First-principles data

## Cu2ZnSiTeSe3 (Cm), Cr on Cu's site
the study of a defect in HSE06 (with r2SCAN's lattice and size correction) results
EC − ED (HSE06): 0.93 eV
HSE06 trap depth of the deepest defect level, relative to the nearest band edge: 0.47 eV

## Ho5Tl2Ga (I4/mcm), (001) surface
r2SCAN results
E_vac − EF: 3.40 eV

## perovskite InCrO₃
HSE06 results
computed minimum direct band gap: 3.32 eV

## wurtzite-stannite Cu₂MgSiS₄
HSE06+D3 results
atomic volume: 18.2 Å3/atom
measured: volume = 18.83 Å³/atom (293 K, diffraction)

## cubic CuAl₅Se₈ (F4̄3m)
r2SCAN, averaged at 300 K, over all directions results
average hole effective mass: 1.13 m_0

## orthorhombic Y₂AuS (Cmcm)
HSE06 results
computed energy gap: 0.00 eV

## orthorhombic In₂AlN₃ (Cmc2₁), interstitial Li atom
r2SCAN results
volume change on inserting one Li atom: 8.5 Å^3
ΔM_tot of the cell on adding one Li atom: 0.00 Bohr magnetons

## ZnCoAl4O8 (F-43m)
r2SCAN+U results
magnetization M: 0.00 μB/atom

## Mg3Ag4 (I4/mmm), neutral Mg vacancy
r2SCAN results
net magnetic moment of the vacancy supercell relative to the pristine supercell: 0.00 Bohr magnetons

## Y4C7 (P21/c), interstitial B
r2SCAN results
volume change on inserting one B atom: 6.1 Å^3
ΔM_tot of the cell on adding one B atom: 0.00 Bohr magnetons

## monoclinic PbMnO₃ (C2/c), neutral vacancy on the O sublattice
r2SCAN results
net magnetic moment of the vacancy supercell relative to the pristine supercell: 0.00 Bohr magnetons

## tetragonal Pb₇HgTi₈O₂₄ (P4mm)
B3LYP results
ρ: 7.05 g/cm^3
E_hull (compound itself excluded from the hull): 31 meV per atom